1. güggenite (Cu2MgO3): PET-OMAD-S (machine-learned potential) volume 9.9 Å³/atom; vs measured: volume 9.94 Å³/atom (diffraction)